## cupric fluoborate in C2/m
r2SCAN+U+rVV10 results
mean atoms-in-molecules (AIM) charge on Cu: 1.48 e
mean atoms-in-molecules (AIM) charge on B: 2.51 e
mean atoms-in-molecules (AIM) charge on F: -0.81 e

## LiNiCo2F8 in Cmmm
r2SCAN+U results
spectral reflectance R(λ) at 450 nm: 7 %
spectral reflectance R(λ) at 550 nm: 5 %
spectral reflectance R(λ) at 633 nm: 5 %
spectral reflectance R(λ) at 650 nm: 6 %

## Sr2Pb2CuFeO6 in Pnc2
r2SCAN+U results
calculated smallest direct gap: 2.16 eV
calculated energy gap including spin-orbit interaction: 1.47 eV

## Fe4CoIrSi2 in P-4m2
r²SCAN results
magnetization M: 1.31 μB per atom

## Fe5Sn(PO4)6 in R3
r2SCAN+U results
formation enthalpy: -2.19 eV per atom

## Mg2Ni5GaB2 in P4/mbm
r²SCAN results
ρ × λ (worst axis): 16.7 ×10⁻¹⁶ Ω m²

## Hf3Pt12Zn in P4/mmm
r²SCAN results
density of states at the Fermi level: 0.42 per eV per atom

## Rb2TlUCl8 in P2/m
r2SCAN+U results
μ_U: 1.13 Bohr magnetons

## oxovanadium(V) phosphate in P42/mbc
r²SCAN results
V/N: 12.8 A^3/atom
experimental value: VO(PO4) (Pnma): volume = 11.87 Å³/atom (diffraction)

## Na3GaS3 in P21/c
r²SCAN results
stiffness matrix element C44: 11.9 GPa
stiffness matrix element C55: 14.7 GPa
stiffness matrix element C66: 8.3 GPa
stiffness matrix element C15: -1.2 GPa
stiffness matrix element C25: 7.6 GPa
stiffness matrix element C35: 0.0 GPa

## Ca3TeO6 in R-3
r²SCAN results
in-plane (ab) electron effective mass: 0.55 m₀
effective electron mass in the c direction: 0.83 m₀

## TlAsO3 in R-3
r2SCAN+rVV10 shifted to the HSE06 gap results
photon energy at which the direct absorption coefficient reaches 1 μm⁻¹: 3.54 eV
calculated absorption onset energy minus bandgap: 0.49 eV
photon energy at which the direct absorption coefficient reaches 10 μm⁻¹: 4.20 eV
589 nm absorption coefficient due to k-conserving transitions: 0.00 per μm
ideal PCE at 0.5 μm absorber thickness (direct transitions only): 0.9 %

## FeCo2Pt6 in C2/m
r²SCAN results
principal EFG component Vzz at the Fe site: -1.75 ×10²¹ V/m²
quadrupole asymmetry parameter for iron: 0.68
principal EFG component Vzz at the Co site: -3.48 ×10²¹ V/m²
quadrupole asymmetry parameter for cobalt: 0.73
Co quadrupolar coupling constant CQ (absolute value): 35.3 MHz
highest ν_NQR(Co): 7.13 MHz

## Sr2NpO5(OH) in P1
r²SCAN results
first-neighbor distance r(O–H): 0.98 angstrom
first-neighbor distance r(Np–O): 1.91 angstrom
first-neighbor distance r(Sr–O): 2.47 angstrom

## double perovskite strontium zinc tungstate in P21/c
GW (G0W0 from r2SCAN) results
calculated band-gap energy: 5.07 eV

## BiFeSbO6 in P-3
r2SCAN+U shifted to the HSE06 gap results
calculated absorption onset energy minus bandgap: 0.36 eV
photon energy at which the direct absorption coefficient reaches 10 μm⁻¹: 1.57 eV
589 nm absorption coefficient due to k-conserving transitions: 15 per μm
ideal PCE at 0.5 μm absorber thickness (direct transitions only): 22.2 %

## NbCoRh in Ima2
r²SCAN results
Co quadrupolar coupling constant CQ (absolute value): 21.2 MHz
highest ν_NQR(Co): 4.52 MHz
principal EFG component Vzz at the Rh site: 8.20 ×10²¹ V/m²
quadrupole asymmetry parameter for rhodium: 0.14

## TiP2O6F2 in P-3m1
r2SCAN + spin-orbit coupling results
spin splitting of the valence band: 0.00 meV
valence-band spin-splitting constant: 0.00 eV Å
spin-splitting energy ΔE (CB): 0.00 meV
conduction-band spin-splitting coefficient α: 0.00 eV Å

## BaMg2RhIn in P4/mmm
r²SCAN results
V/N: 27.0 A^3/atom

## C30H26CuN4O4 in P-1
r2SCAN+rVV10 shifted to the HSE06 gap results
long-wavelength refractive index: 1.74
ε∞: 3.04
real refractive index (589 nm): 1.78
zero-frequency electronic birefringence Δn(0): 0.250
birefringence Δn at 589 nm: 0.277
V-number: 28

## Ti6PtIn in Pm-3
r²SCAN results
distance between nearest titanium atoms: 2.45 angstrom
first-neighbor distance r(Ti–Pt): 2.84 angstrom
first-neighbor distance r(Ti–In): 2.89 angstrom

## LaMoGe3 in P63/mmc
r²SCAN results
stiffness matrix element C11: 228 GPa
stiffness matrix element C12: 74.3 GPa
stiffness matrix element C13: 61.8 GPa
stiffness matrix element C33: 203 GPa
stiffness matrix element C44: 74.1 GPa

## C18H13ClN2O in P-1
r2SCAN+rVV10 results
m*h (18° off [110]): 4.4 m₀
m*h (36° off [1−10]): 6.6 m₀
hole effective mass perpendicular to the ab plane: 27 m₀

## LiP2 in P21/c
r2SCAN shifted to the HSE06 gap results
long-wavelength refractive index: 2.74
ε∞: 7.52
real refractive index (589 nm): 3.04
zero-frequency electronic birefringence Δn(0): 0.176
birefringence Δn at 589 nm: 0.283
photon energy at which the direct absorption coefficient reaches 1 μm⁻¹: 2.35 eV